TaNb2N3 (Cm), -0.8% biaxial strain in the (001) plane by GGA-PBEsol => volume per atom 10.5 Å³ per atom
GdZnPb (P63/mmc) by SevenNet-l3i5 (machine-learned potential) (remark: doubtful: it relaxed to a cell whose proportions differ from the given one's by over 8%) => volume per atom 25.1 Å³ per atom
Co2Ni2PbGe (cobalt nickel lead germanide) (P3m1, trigonal), at 10 GPa by GGA-PBE => density of states within about 0.2 eV of the Fermi energy 0.812 states/eV per atom
ordered SnS1.6Se0.4 (P-3m1, trigonal), P-3m1 order with 20% unlike pairs by PBE+D3(BJ) => volume per atom 23.0 Å³ per atom
Al2NCl, two-dimensional (2D) nanosheet by GLLB-SC => hole effective mass (harmonic mean over directions) 1.401 m_e
T2-MgAl2C2 (P-3m1, trigonal), +2.4% biaxial strain in the (0001) plane by GLLB-SC => hole effective mass (harmonic mean over directions) 0.694 m_e
Mg2LaNbO6 (magnesium lanthanum niobium oxide) (C2/m, monoclinic) by HSE06@PBE => calculated band-gap energy 4.66 eV
ordered KTa0.5Nb0.5O3 (R3m, rhombohedral), -0.75% biaxial strain in the (0001) plane by DFT-LDA => energy relative to the unstrained structure 1.622 meV/atom, ⟨σ_∥⟩ (tension positive) -2.633 GPa
CoRhNiAl3 (P3m1) by SevenNet-0 (machine-learned potential) => formation energy per atom -0.79 eV per atom
InBNSb (Cm, monoclinic) by r²SCAN => density of states within about 0.2 eV of the Fermi energy 0.404 states/eV per atom, mean Fermi velocity ⟨v_F⟩ 5.822 10⁵ m/s
Na2NiCl4 (sodium nickel chloride) (I4_1/amd, tetragonal), +4.5% biaxial strain in the (001) plane, other dimensions held by GGA-PBEsol => mean distance to the closest neighbouring atom 2.419 Å, smallest first-neighbour distance of nickel 2.261 Å, maximum first-shell Ni–neighbour separation r_max 2.261 Å
Cd4Hg2STe5 (P3m1, trigonal) by GGA-PBE => cell length a 4.617 Å, lattice parameter c 22.59 Å, density 6.056 g/cm^3, mean distance to the closest neighbouring atom 2.795 Å, smallest first-neighbour distance of cadmium 2.564 Å, maximum first-shell Cd–neighbour separation r_max 2.857 Å
ordered InSe0.5S0.5 (P-3m1, trigonal), +0.5% biaxial strain in the (0001) plane by PBE+D3(BJ) => volume per atom 27.8 Å³ per atom
ordered Cd0.5Zn0.5SnO3 (R3, rhombohedral) by r²SCAN => hole effective mass (harmonic mean over directions) 2.595 m_e
TaVO5 (tantalum vanadium oxide) (Pm, monoclinic), at 3 GPa by GGA-PBE (remark: doubtful) => average electron effective mass 1.01 m_e
Li4AsH (I4_1/a, tetragonal), -0.75% uniaxial strain along [001] by AM05 => hole effective mass (harmonic mean over directions) 0.960 m_e, energy relative to the unstrained structure 0.214 meV/atom, uniaxial stress σ (positive in tension) -0.458 GPa
strontium subnitride (R-3m, rhombohedral), +0.8% uniaxial strain along [0001] by WC (remark: without LO-TO splitting) => highest-frequency Γ mode without LO–TO splitting 372 cm^-1
CaScNH2 (P-6m2, hexagonal) by PBE+D3(BJ) => cell length a 3.477 Å, lattice parameter c 8.602 Å, density 1.863 g/cm^3, mean distance to the closest neighbouring atom 2.175 Å
filled skutterudite NaFe4Sb12, +3% biaxial strain in the (001) plane by GGA-PBE => volume per atom 24.0 Å³ per atom
RbYCr2O6 (rubidium yttrium chromium oxide) (P4/mmm, tetragonal) by RPBE => net magnetic moment μ 0.40 Bohr magnetons per atom
ZnMnS2 (zinc manganese sulfide) (Cm, monoclinic) by AM05 => formation energy per atom -0.58 eV per atom
ordered Mg0.5Zn0.5SiN2 (Pc, monoclinic), +3.6% shear strain between [010] and [001] by HSE06@PBE => calculated band-gap energy 4.76 eV
σ-Ta2Al (P42/mnm), +0.5% uniaxial strain along [110] by GGA-PBEsol => volume per atom 16.8 Å³ per atom
CuAu-ordered CuInTe2 (P-4m2) by PET-OMat-S (machine-learned potential) => formation energy per atom -0.28 eV per atom; vs measured: CuInTe2 (I-42d): formation enthalpy -107.1 kJ/mol
ordered W0.5Mo0.5 (Cmme, orthorhombic), -1% biaxial strain in the (010) plane by GGA-PBE => cell length a 3.137 Å, lattice parameter b 4.530 Å, lattice parameter c 8.890 Å, density 14.71 g/cm^3, mean distance to the closest neighbouring atom 2.714 Å, smallest first-neighbour distance of molybdenum 2.708 Å
AgCoSn2O6 (silver cobalt tin oxide) (C222, orthorhombic) by PBE+U => formation energy per atom -1.35 eV per atom
Sb2SSeTe (R3m) by PBE+D3(BJ) (remark: doubtful) => average electron effective mass 0.29 m_e
cubic strontium titanate (Pm-3m, cubic), -1% biaxial strain in the (110) plane by GGA-PBEsol => calculated band-gap energy 1.76 eV; vs measured: unstrained SrTiO3 (perovskite, Pm-3m): band gap 3.27 eV
MgGa2GeN4 (I-4) by GGA-PBEsol => average electron effective mass 0.19 m_e
ordered Hf0.5Ti0.5NbSi2 (Pm, monoclinic) by rev-vdW-DF2 => density of states within about 0.2 eV of the Fermi energy 0.490 states/eV per atom
ordered MoS0.25Te1.75, two-dimensional (2D) nanosheet by rVV10 => density of states within about 0.2 eV of the Fermi energy 0.301 states/eV per atom
intermetallic Ti2Ta2Ru5Al (Amm2, orthorhombic), +2% uniaxial strain along [001] by r²SCAN => energy relative to the unstrained structure 5.264 meV/atom, uniaxial stress σ (positive in tension) 5.894 GPa